AgCl, (110) film, about 10 Å thick, with Cu for the outermost Ag | vdW-DF-cx | theoretical band gap 0.75 eV
wurtzite SiGe (No. 186), (11-20) facet, d_slab = 3.9 Å, hydrogen termination | RPBE | theoretical band gap 3.09 eV [experimental value: Si0.5Ge0.5 (alloy, amorphous): optical gap = 1.43 eV (film, hydrogenated a-Si,Ge:H, about 50 at.% Ge, magnetron sputtered, Tauc plot)]
ZnSiPAs, film, in (11-20) orientation,, around 8 Å in thickness, indices relative to the ordered structure's axes, outermost As exchanged for Bi | HSE06 | theoretical band gap 0.20 eV
Te11Se (C2), (001) surface, 17.7 Å film | r2SCAN | theoretical band gap 0.00 eV
MgZnCl4 (magnesium zinc chloride) (No. 12), free-standing 2D crystal, 1-layer slab | PBE+D3 | theoretical band gap 4.58 eV
CdHgTe2 (cadmium mercury telluride) (No. 160), (11-20) facet, t_film = 6.9 Å | LAK | theoretical band gap 1.31 eV
Zr3TiSe8 (zirconium titanium selenide) (No. 25) | HSE03 (remark: doubtful: differences from other cells or methods may come from unequal k-meshes, smearings or other settings) | theoretical band gap 0.92 eV
rhombohedral LiNbO3 (No. 161) | HSE06@PBE | theoretical band gap 5.48 eV [experimental value: band gap = 4.09 eV (UV absorption edge)]
rock-salt NaBr (Fm-3m) | vdW-DF-cx | theoretical band gap 4.35 eV [experimental value: band gap = 7.5 eV (NaCl structure, approximate value)]
SnSi4C2Ge3 (No. 8), (010) facet, t_film = 5.5 Å | PBEsol | theoretical band gap 0.00 eV
In2SbI (No. 186), free-standing 2D crystal, 1-layer slab | HSE06@PBE | theoretical band gap 1.29 eV
Ni2PdSb4 (nickel palladium antimonide) (No. 12), (001) facet, t_film = 5.3 Å | PBE | theoretical band gap 0.00 eV